First-principles data

AlGaInP$_3$ in Cm; PBEsol; average electron effective mass: 0.15 m_0
NiB in P63/mmc; LAK; atomic volume: 8.7 Å³/atom [lab value: NiB (Cmcm): volume 8.02 Å³/atom (diffraction)]
In$_2$P$_2$Sr in P6$_3$/mmc; PBEsol; a-axis length: 4.093 Å; cell length c: 17.74 Å; D$_{calc}$: 4.893 g/cm^3; nearest-neighbor distance averaged over all atoms: 2.705 Å; shortest Sr–neighbor distance in the first coordination shell: 3.044 Å; maximum distance from Sr to its first-shell neighbors: 3.044 Å [lab value: a = 4.095, c = 17.812 Å (90 K, diffraction)]
AlAsB$_4$P$_4$ in Imm2; GFN1-xTB (tight binding); atomic volume: 13.8 Å³/atom